Simulation summary

r2SCAN+rVV10 predicts that ZrCo [Cmcm] has a site magnetic moment (max.) of 0.95 μB, a μ_0M_s of 0.00 T, an absolute spin polarisation at the Fermi level of 0.00 % and a ferromagnetic stabilization energy relative to the lowest competing magnetic order of -45 meV per magnetic atom.

r2SCAN+rVV10 gives ilmenite magnesium metastannate a ΔEf of -2.38 eV/atom.

r²SCAN predicts that Ti3Cd [Pm-3n] has a mass per unit volume of 6.02 g cm⁻³, a cohesive energy of 3.78 eV/atom and a N(EF) of 0.904 per eV per atom.

r2SCAN+rVV10 predicts that Cs2SnTe4 [C2/c] has a mean atomic volume of 46.3 Å³ per atom.

r²SCAN gives TiSnF6 [Fm-3m] a mass per unit volume of 3.01 g cm⁻³, an E_hull (compound itself excluded from the hull) of 49 meV/atom and a cohesive energy of 4.81 eV/atom.

r2SCAN+rVV10 gives a (131) slab of Ge6SbSc2Te12Y [C2/m] an E_surf of 0.49 J/m².

r²SCAN gives a (211) slab of Co2GaNb [Fm-3m] an E_vac − EF of 3.95 eV.

r²SCAN gives KSr3Ir8 [R32] a K0 of 102 GPa.

HSE06+D3 predicts that Cs6Sb2Se7 [P21] has a mean atomic volume of 39.9 Å³ per atom.

PBE0 predicts that F2HfLa2O8Si2 [P-1] has a mean atomic volume of 15.5 Å³ per atom.

r²SCAN predicts that Ac2O2Te [P-3m1] has a rigidity modulus of 42 GPa and a Young's modulus of elasticity of 107 GPa.

r2SCAN+rVV10 gives indium(III) arsenate [P2/c] a K0 of 201 GPa.

r²SCAN predicts that Cu8MgSc3 [P3m1] has a mean atomic volume of 14.5 Å³ per atom.

r2SCAN+rVV10 gives a (21-30) slab of La2Th [P6/mmm] (remark: perhaps lowered by a distortion) an E_surf of 1.05 J/m².

r²SCAN gives NaP2Pd [C2/c] a mass per unit volume of 4.55 g cm⁻³ and a cohesive energy of 3.51 eV/atom.

r2SCAN, averaged at 300 K, over all directions gives w-BN [P63mc] a mean hole effective mass mh* of 0.92 m0.

HSE06 predicts that GeSiO4 [C2/c] has a magnetization M of 0.00 μ_B/atom.

r²SCAN gives a (001) slab of Ba2In2O6Sr [I4/mmm] an E_surf of 0.66 J/m².

r²SCAN gives Cd2Ta2O7 [Fd-3m] a mean atomic volume of 12.8 Å³ per atom. Experiment gives it a volume of 12.71 Å³/atom (diffraction).

r²SCAN predicts that the (100) surface of NaAg2Mg2Ga3S8 [Pc] has an E_surf of 0.48 J/m².

BEEF-vdW predicts that Mg2Ni3Pt [P6_3/mmc] (compare: mixture) has a formation energy calculated with the BEEF-vdW functional of -0.358 eV/atom, a σ(ΔEf) over the BEEF-vdW ensemble of 0.097 eV/atom, an ensemble spread of the energy of decomposition into competing phases of 37 meV/atom and a share of ensemble functionals that energetically favor it over the mixture of competing phases of 19 %.

r2SCAN+rVV10 gives MgGaIO6 [P42nm] a mass per unit volume of 5.60 g cm⁻³, an E_hull (compound itself excluded from the hull) of -29 meV/atom and a cohesive energy of 4.11 eV/atom.

the study of adsorption in HSE06+D4 (starting from r2SCAN's structures) predicts that the (112) surface of BaAu2Sn2 [P4/nmm] has an energy of adsorption of COOH from the D4-corrected HSE06 hybrid functional of -1.16 eV, a ΔEad(COOH) − ΔEad(HCOO) from D4-corrected HSE06 of 0.95 eV and an energy of adsorption of HCOO from the D4-corrected HSE06 hybrid functional of -2.10 eV.

r2SCAN+rVV10 predicts that Ru4Ir6Sb11Te9 [P1] has a magnetization M of 0.00 μ_B/atom.